Within r²SCAN, the (100) surface of bismuth zirconium oxide (BiZr2O2) (space group No. 139) (remark: on (100), next to Zr) is found to have a dissociative chemisorption energy of H2 with fragments on neighbouring sites at the r²SCAN level of -1.31 eV. holmium silver selenide (HoAgSe2) (space group No. 19) was studied in r2SCAN+rVV10 (remark: 4f moments left out), where its magnetic moment equals 0.00 μB per atom. Within r2SCANh, magnesium vanadium oxide (Mg4VO5) (space group No. 87) is found to have a calculated Eg (direct) of 3.15 eV, a calculated density of 4.03 g/cm³ and a decomposition energy ΔEd (compound minus competing phases) of 9 meV per atom. Within r2SCAN+U, titanous fluoride (space group No. 15) is found to have a bulk modulus of 17 GPa. Within r²SCAN, beryllium aluminum boride (BeAlB) (space group No. 216) is found to have a V/N of 10.1 A^3/atom. The (001) surface of Cu2SnSe2S (space group No. 9) was studied in r2SCAN+rVV10, where its surface energy σ equals 0.44 J/m^2. The (210) surface of magnesium mercury sulfide (Mg3HgS4) (space group No. 215) was studied in r2SCAN+rVV10, where its surface energy σ equals 0.88 J/m^2. Within HSE, M-yttrium orthotantalate is found to have a calculated Eg (direct) of 5.87 eV. Experimentally, YTaO4 (C2/c) has a band gap of 5.0 eV (transmittance).